Calculated properties

Co4InO8 (cobalt indium oxide) (#216) by r2SCAN -> ΔEf -1.31 eV per atom
Y2GaSe (Cmcm), temperature: 300, grain: 20, mass of: Se, mass: 200.6 by Boltzmann equation in the hybrid HSE06, with Se's mass set to 200.6 -> mean relative phonon linewidth at 300 K (BTE, HSE06, one element's mass changed) 0.64 %, wave-like tunneling fraction of κL at 300 K from the HSE06 Boltzmann transport equation with one element's atomic mass altered 1.88 %, four-phonon scattering fraction for heat-carrying phonons at 300 K (BTE, HSE06, one element's mass changed) 13.0 %, 50% heat accumulation mean free path Λ50 at 300 K from the Boltzmann transport equation (HSE06, mass substitution on one element) 27.8 nm
Br3Cl3MoRb (#8) by r²SCAN+U+rVV10 (remark: the magnetic order is undecided) -> total magnetic moment per atom 0.12 μ_B/atom
Mg-In compound Mg3In (#194) by r2SCAN -> total magnetic moment per atom 0.00 μ_B/atom
Al2O3 (Pbcn) by r²SCAN+rVV10 -> total magnetic moment per atom 0.00 μ_B/atom
SnAsTe3 (R3m) by isotropic Eliashberg theory in PBEsol (remark: relaxed again to a c axis 7% shorter than its try's) -> superconducting critical temperature Tc from the isotropic Eliashberg equations 2.3 K
Nb2Cr3Al (R-3m) by r2SCAN -> total magnetic moment per atom 0.00 μ_B/atom
arsenopyrite iron arsenide sulfide by r²SCAN+rVV10 -> compression modulus 157 GPa [observed: bulk modulus = 123 GPa (powder, synchrotron X-ray diffraction in a diamond anvil cell to 28.2 GPa)]
CoCs2O4Si (#36) by HSE06, on the structure from r²SCAN+U -> electronic contribution to the dielectric constant 2.88
AgCdGaTe3 (silver cadmium gallium telluride) (#8), (010) face by r2SCAN -> γ_surf 0.24 J/m^2
Sc4Os7Ge6 (scandium osmium germanide) (#229), (211) face by r2SCAN -> electron work function 4.15 eV
nickel(II) metavanadate (NiV2O6) (#2) by r2SCAN -> energy of the first peak relative to the first inflection point 1.7 eV
Br2La2S (#166) by rev-vdW-DF2 -> atomic volume 30.1 Å³ per atom
LiSb4Se7 (P-3m1) by G0W0@r²SCAN -> reduction in band dispersion at EF by G₀W₀ corrections to r²SCAN -3 %, r2SCAN+G0W0 occupied QP bandwidth 6.04 eV, G0W0 quasiparticle weight at the Fermi level (r2SCAN starting point) 0.691
K-Sn-Bi compound K2SnBi (#57) by r2SCAN -> atomic volume 37.4 Å³ per atom
SnNb2O6 (C2/c) by Boltzmann equation in r²SCAN -> proportion of κL due to wave-like phonon tunnelling at 300 K (Boltzmann equation, r2SCAN) 24.00 %, ratio of maximum to minimum directional lattice thermal conductivity at 300 K from the Boltzmann transport equation with the r2SCAN functional 1.71, minimum over directions of the lattice thermal conductivity κl at 300 K from r2SCAN Boltzmann transport 1.86 W/(m·K), mean fractional phonon linewidth at T = 300 K from r²SCAN Boltzmann transport calculations 4.00 %, lattice thermal conductivity (κxx + κyy + κzz)/3 at 300 K in r2SCAN 2.46 W/(m·K)
Sc-In compound Sc7In3 (#71), wavelength: 633, thickness: 10 by PBEsol -> yellowness (b*) 3, chroma in the L*a*b* color space 5, solar absorptance of a flat surface 46 %, daylight transmittance at a film thickness of 10 nm 36 %, photon-energy span of the hyperbolic band 0.00 eV, 633 nm reflectivity contrast between light polarizations 9 points
Nb-W-Mo compound Nb4W3Mo2 (#164) by r²SCAN, for the best-conducting or the mean polarisation (remark: above a zero of ε1 at 3.56 eV that is too damped to count) -> first plasmon energy Ep (best-conducting or mean polarisation) 14.70 eV
chalcopyrite-type zinc silicon diphosphide by r²SCAN, at 300 K with vibrations -> phonon-corrected volume V at 300 K from the r2SCAN meta-GGA 19.06 Å³ per atom
Zn2OTe (I-42d) by r2SCAN -> ΔEf -0.91 eV per atom
ZnMnSnO4 (zinc manganese tin oxide) (#91) by r2SCAN -> D_calc 5.99 g cm⁻³, energy relative to the most stable decomposition products 27 meV atom⁻¹, energy of cohesion 4.54 eV per atom
Sr-Er-Cd compound SrErCd4 (#191) by anisotropic Eliashberg theory in r²SCAN -> r2SCAN superconducting critical temperature from the anisotropic Eliashberg equations 0.0 K
wurtsalt N2ZnZr (#156), element: Zn by r²SCAN, harmonic -> single-axis r.m.s. atomic displacement √⟨u²⟩ of Zn at T = 298 K (r2SCAN meta-GGA) 0.084 Å
BRb3S3 (#14) by HSE06 -> computed minimum direct energy gap 3.67 eV, bandgap calculated with spin–orbit coupling (SOC) 3.67 eV
Ba4In6O13 (barium indium oxide) (#45) by derived from AMSET without the carriers' screening of phonons (r²SCAN's bands fitted to HSE06's, with spin-orbit coupling), and from the phonons' Boltzmann equation (r²SCAN) -> peak n-type ZT at 600 K with the lattice thermal conductivity scaled from 300 K 0.079
GeO9V3 (#9) by Boltzmann equation in the hybrid HSE06 (remark: without scattering by spins) -> max-to-min anisotropy ratio of the phonon thermal conductivity at 300 K from HSE06 BTE calculations 1.30, HSE06-BTE phonon thermal conductivity at 300 K, minimised over all directions 1.84 W/(m·K), HSE06 lattice thermal conductivity κ_lat at 300 K, averaged over x, y and z 2.06 W/(m·K)
ZrVSi (zirconium vanadium silicide) (#129) by r2SCAN -> shear modulus G 78 GPa, modulus of elasticity in tension 201 GPa
GeSe2 (I-42d), (112) surface by r2SCAN -> γ_surf 0.36 J/m^2
MgNa2O4Si (#7) by G0W0@r²SCAN, with spin-orbit coupling where it matters, at 300 K -> m*_DOS (holes, G0W0) 5.87 m_e
AsCdGaS (#160) by HSE06+D3 -> ΔEf -0.57 eV per atom
Li3CuV4O12 (lithium copper vanadium oxide) (#5) by an optimally tuned hybrid with spin-orbit coupling -> computed Eg 2.08 eV
CuInSnSe4 (copper indium tin selenide) (#82) by HSE06 -> electron complexity factor (HSE06) 0.9, HSE06 conduction-band effective mass in the light-mass direction 0.14 m_e, maximum eigenvalue of the electron effective mass tensor at the HSE06 level 0.20 m_e, minimum vertical separation between the two lowest conduction bands near the CBM (HSE06) 1.36 eV, assured electron complexity factor (HSE06) 0.9, assured electron density-of-states effective mass (HSE06) 0.15 m_e